Simulation summary

When monoclinic Sr4Sb2O9 [P21/c, No. 14] is calculated with G0W0 from r2SCAN, the least direct gap by G0W0 from r2SCAN is 4.53 eV and the excess of the least direct gap over the band gap by G0W0 from r2SCAN is 0.08 eV.
We ran G0W0 from r2SCAN on tetragonal WAl2O6 [P42/mnm, No. 136] and found that its least direct gap by G0W0 from r2SCAN is 3.50 eV and its excess of the least direct gap over the band gap by G0W0 from r2SCAN is 0.00 eV.
We ran G0W0 from r2SCAN on chalcopyrite magnesium silicon phosphide (start: r²SCAN) and found that its least direct gap by G0W0 from r2SCAN is 2.34 eV and its excess of the least direct gap over the band gap by G0W0 from r2SCAN is 0.00 eV. Measurements on it find a band gap of 2.34 eV (chalcopyrite, UV-vis-NIR transmittance).
We ran G0W0 from r2SCAN on Bi2TeO6 [Cmce] and found that its least direct gap by G0W0 from r2SCAN is 3.21 eV and its excess of the least direct gap over the band gap by G0W0 from r2SCAN is 0.00 eV.
We ran G0W0 from r2SCAN on orthorhombic Tm2S3 (thulium sesquisulfide) [Pnma, No. 62] (remark: 4f levels left out) and found that its least direct gap by G0W0 from r2SCAN is 1.84 eV and its excess of the least direct gap over the band gap by G0W0 from r2SCAN is 0.00 eV.
When monoclinic CaB2O4 (calcium metaborate) [P21, No. 4] (start: r²SCAN) is calculated with G0W0 from r2SCAN, the least direct gap by G0W0 from r2SCAN is 9.90 eV and the excess of the least direct gap over the band gap by G0W0 from r2SCAN is 0.06 eV.
We ran G0W0 from r2SCAN on o'-phosphorus(V) oxide [Pnma, No. 62] and found that its least direct gap by G0W0 from r2SCAN is 9.41 eV and its excess of the least direct gap over the band gap by G0W0 from r2SCAN is 0.00 eV.
We ran G0W0 from r2SCAN on triclinic Ti2Rb4NH2OF15 [P1, No. 1] (start: r²SCAN) and found that its least direct gap by G0W0 from r2SCAN is 7.15 eV and its excess of the least direct gap over the band gap by G0W0 from r2SCAN is 0.00 eV.
When monoclinic AlBrF4 [P21/c, No. 14] is calculated with G0W0 from r2SCAN, the least direct gap by G0W0 from r2SCAN is 6.39 eV and the excess of the least direct gap over the band gap by G0W0 from r2SCAN is 0.08 eV.
We ran G0W0 from r2SCAN on monoclinic TiAl6Li3Cs5F30 [Cm, No. 8] (start: r²SCAN) and found that its least direct gap by G0W0 from r2SCAN is 10.04 eV and its excess of the least direct gap over the band gap by G0W0 from r2SCAN is 0.00 eV.
We ran G0W0 from r2SCAN on triclinic Zr7O8N4 [P1, No. 1] and found that its least direct gap by G0W0 from r2SCAN is 4.42 eV and its excess of the least direct gap over the band gap by G0W0 from r2SCAN is 0.08 eV.
When NaTi(HF2)F4 [P-1] is calculated with G0W0 from r2SCAN, the least direct gap by G0W0 from r2SCAN is 9.31 eV and the excess of the least direct gap over the band gap by G0W0 from r2SCAN is 0.01 eV.
We ran G0W0 from r2SCAN on SrGa2GeSiO8 [P-1] and found that its least direct gap by G0W0 from r2SCAN is 6.70 eV and its excess of the least direct gap over the band gap by G0W0 from r2SCAN is 0.03 eV.
When perovskite SrHfS3 [Pnma] (start: r²SCAN) is calculated with G0W0 from r2SCAN, the least direct gap by G0W0 from r2SCAN is 1.92 eV and the excess of the least direct gap over the band gap by G0W0 from r2SCAN is 0.00 eV.
When orthorhombic TlRbI2Br2 [Pnna, No. 52] (start: r²SCAN) is calculated with G0W0 from r2SCAN, the least direct gap by G0W0 from r2SCAN is 3.76 eV and the excess of the least direct gap over the band gap by G0W0 from r2SCAN is 0.00 eV.
When trigonal Cr3SrK4O12 [P-3, No. 147] (start: r²SCAN) is calculated with G0W0 from r2SCAN, the least direct gap by G0W0 from r2SCAN is 6.11 eV and the excess of the least direct gap over the band gap by G0W0 from r2SCAN is 0.00 eV.
When tetragonal GeS2 (germanium(IV) sulfide) [I-42d, No. 122] (start: r²SCAN) is calculated with G0W0 from r2SCAN, the least direct gap by G0W0 from r2SCAN is 5.00 eV and the excess of the least direct gap over the band gap by G0W0 from r2SCAN is 0.00 eV.
We ran G0W0 from r2SCAN on rhombohedral Si5O(PO4)6 (silicon oxide phosphate) [R-3, No. 148] (start: r²SCAN) and found that its least direct gap by G0W0 from r2SCAN is 9.77 eV and its excess of the least direct gap over the band gap by G0W0 from r2SCAN is 0.00 eV.
We ran G0W0 from r2SCAN on orthorhombic SnPbS3 [Pnma, No. 62] (start: r²SCAN) and found that its least direct gap by G0W0 from r2SCAN is 1.83 eV and its excess of the least direct gap over the band gap by G0W0 from r2SCAN is 0.04 eV. In experiments on it, the band gap is 1.05 eV (orthorhombic).
When high-temperature barium metasilicate is calculated with G0W0 from r2SCAN, the least direct gap by G0W0 from r2SCAN is 7.68 eV and the excess of the least direct gap over the band gap by G0W0 from r2SCAN is 0.10 eV.
We ran G0W0 from r2SCAN on Na2Se2O7 [P-1] and found that its least direct gap by G0W0 from r2SCAN is 7.14 eV and its excess of the least direct gap over the band gap by G0W0 from r2SCAN is 0.14 eV.
We ran G0W0 from r2SCAN on triclinic NaLiLu2N8O24 [P1, No. 1] (start: r²SCAN) and found that its least direct gap by G0W0 from r2SCAN is 8.11 eV and its excess of the least direct gap over the band gap by G0W0 from r2SCAN is 0.02 eV.
We ran G0W0 from r2SCAN on petzite AuAg3Te2 (start: r²SCAN) and found that its least direct gap by G0W0 from r2SCAN is 0.66 eV and its excess of the least direct gap over the band gap by G0W0 from r2SCAN is 0.00 eV. When it is measured, the band gap is 0.58 eV (cubic petzite, powder, 300 K, UV-Vis-NIR diffuse reflectance).
We ran G0W0 from r2SCAN on Cs2Au2Hg [I4/mmm] (start: r²SCAN) and found that its least direct gap by G0W0 from r2SCAN is 1.81 eV and its excess of the least direct gap over the band gap by G0W0 from r2SCAN is 0.06 eV.